Task: estimate the G0W0 with the Bethe-Salpeter equation (from r²SCAN) result for CdZn(SCN)4 (I-4) (remark: estimated for the indirect exciton, with the direct one at 4.52 eV).
Answer: calculated G0W0+BSE optical gap 4.34 eV

When O5V2 (Pmmn) is measured, the volume is 12.80 Å³/atom (292 K, diffraction).
Task: estimate the r2SCAN result for O<sub>5</sub>V<sub>2</sub> (P-4m2).
Answer: mean atomic volume 13 Å^3/atom

Task: estimate the r2SCAN result for CaPd3P (P4/nmm).
Answer: net magnetic moment μ 0.0 μB/atom

Q: What does r2SCAN give for CsCu<sub>3</sub>O<sub>2</sub> (P-3m1)?
A: The net magnetic moment μ is 0.0 μB/atom.

Task: estimate the PBEsol result for YZn2Al (Fm-3m).
Answer: electron-phonon resistivity at 300 K 23 micro-ohm cm

Q: What does GW (G0W0 from HSE06) give for Ac<sub>2</sub>Ge<sub>3</sub>O<sub>9</sub> (I23) (start: HSE06)?
A: The calculated band gap is 4.2 eV.

Measurements on I2Sr (Pbca) find a density of 4.55 g/cm³ and a cohesive energy of 234.3 kcal/mol (298 K).
Q: What does r²SCAN+rVV10 give for I<sub>2</sub>Sr (Pca2<sub>1</sub>)?
A: The D<sub>calc</sub> is 4.53 g/cc and the cohesive energy is 3.55 eV per atom.

Q: What does r2SCAN give for Li<sub>2</sub>MgO<sub>4</sub>Ti (I-4) (remark: without LO-TO splitting)?
A: The ω<sub>max</sub>(Γ) is 743 1/cm.

Q: What does r2SCAN give for BaBiO<sub>6</sub>SrTa (P2<sub>1</sub>)?
A: The net magnetic moment μ is 0.0 μB/atom.

Q: What does PBEsol, for the best-conducting or the mean polarisation give for NaPtB (Pbam) (wavelength: 633, thickness: 10)?
A: The first plasmon energy E<sub>p</sub> (best-conducting or mean polarisation) is 1.70 eV.

Q: What does r2SCAN give for CsLi<sub>2</sub>P (Pmmn)?
A: The mean atomic volume is 25 Å^3/atom.

Q: What does HSE06 give for O<sub>3</sub>RbTa (R3m)?
A: The E<sub>form</sub> is -2.6 eV per atom.